rev-vdW-DF2 predicts that EuB6 (Pm-3m) has a spin moment of Eu of 6.66 μB. Measurements on Ba3NiSb2O9 (P63mc) find a = 5.837, c = 14.392 Å (diffraction). r2SCAN gives Ba3NiSb2O9 (P63mc) a lattice constant a of 5.799 Å and a lattice constant c of 14.344 Å.